Crystal  Symmetry  Case  Method  Remark  Result  measured
monoclinic yttrium gallium tin germanide (Y3Ga2SnGe)  Cm, #8  -  r2SCAN  -  energy of formation -0.82 eV per atom  -
rhombohedral As2S2Se  R-3m, #166  -  r²SCAN+D3(BJ)  -  bulk modulus 42 GPa  -
orthorhombic H4Hg2N2BrCl  Pmm2, #25  +1.2% biaxial strain in the (001) plane  HSE06+BSE  -  refractive index at 589 nm with excitons 2.134  -
Sn2SSe3  -  two-dimensional (2D) nanosheet  PBEsol  -  calculated smallest direct gap 0.882 eV  -
hexagonal uranium iridium germanide (UIr6Ge6)  P6/mmm, #191  -  PBEsol+SOC  not the ground state  density of states within about 0.4 eV of the Fermi level 0.697 states/eV per atom; largest spin moment on one atom 1.521 μB; largest orbital moment on one atom, in size 1.903 μB  -
trigonal rubidium zinc cobalt hydride (RbZnCoH6)  P312, #149  -  HSEsol  -  calculated smallest direct gap 3.942 eV; hole mass (harmonic mean over directions) 0.700 m_e  -
CsInBiH  P3m1  +2% biaxial strain in the (0001) plane  HSE06  -  reflectance at 589 nm 26.18 %; refractive index at 589 nm 2.982; extinction coefficient at 589 nm 0.550; refractive index at 193 nm 1.253; extinction coefficient at 193 nm 1.632  -
orthorhombic Ir-Cu compound IrCu5  Cmmm, #65  -  SevenNet-0 (machine-learned potential)  without LO-TO splitting  top optical phonon 225 cm⁻¹  -
triclinic zirconium tantalum platinum germanide (ZrTa3Pt2Ge4)  P1, #1  -  r2SCAN  -  volume 16.8 Å³ per atom  -
monoclinic Na2ScSbTe4  P2/m, #10  -  PET-OMat-S (machine-learned potential)  -  bulk modulus 29 GPa  -
ZrPt2Si2  I4/mmm  -  HSE06  doubtful: it includes the strain energy of another functional's geometry  energy of formation -0.97 eV per atom  -
Au3Ga  Pnma  -  optB88-vdW  doubtful: it includes the strain energy of another functional's geometry  energy of formation -0.03 eV per atom  -
triclinic C4H12I4N2  P-1, #2  -  rVV10  -  hole mass (harmonic mean over directions) 1.359 m_e  -
Cu2GeSSe2  Cmc21  -  r²SCAN0  -  calculated band gap 1.98 eV  -
rhombohedral molybdenum disulfide  -  +4.5% shear strain between [1-100] and [0001]  r²SCAN+rVV10  -  hole mass (harmonic mean over directions) 0.761 m_e  unstrained MoS2 (2H, P63/mmc): hole mass 0.8 m_e (in the basal plane, 20 K, ARPES)
monoclinic tin rhenium sulfide (SnReS4)  C2/m, #12  at 2 GPa  r²SCAN+rVV10  doubtful: the run may have ended in a false, metastable or unconverged electronic or spin state  lattice constant a 12.37 Å; lattice constant b 3.381 Å; lattice constant c 6.432 Å; density 6.107 g/cm³; mean distance to the nearest neighbour 2.410 Å; shortest distance from Re to its first shell of neighbours 2.356 Å  -
orthorhombic selenium dioxide  P2_12_12_1, #19  at 1 GPa  r²SCAN0  -  calculated band gap 5.82 eV  -
Y4PSe2S  P2/m  -  TPSS  -  calculated band gap 0.00 eV  -
Chevrel-phase NpMo6Se8  -  +1.5% biaxial strain in the (0001) plane  MGGAC  -  largest spin moment on one atom 3.248 μB  -
rhombohedral tantalum niobium tungsten carbide (TaNb2WC4)  R3m, #160  -  HSE06  -  energy of formation -0.47 eV per atom  -
orthorhombic Ti-V-Mn compound TiV3Mn4  Fmmm, #69  -  r2SCAN  doubtful: it includes the strain energy of another functional's geometry  energy relative to the Pmmm order 2.184 meV/atom  -
tetragonal BeHgGeSe4  I-4, #82  -  PBEsol  without LO-TO splitting  top optical phonon 493 cm⁻¹  -
cubic rubidium molybdenum sulfide (Rb4MoS4)  P-43m, #215  +1.2% shear strain between [110] and [001]  WC  -  largest spin moment on one atom 1.417 μB  -
orthorhombic scandium gallium nitride (Sc5Ga3N8)  C222, #21  -  PBEsol  -  volume 10.6 Å³ per atom  -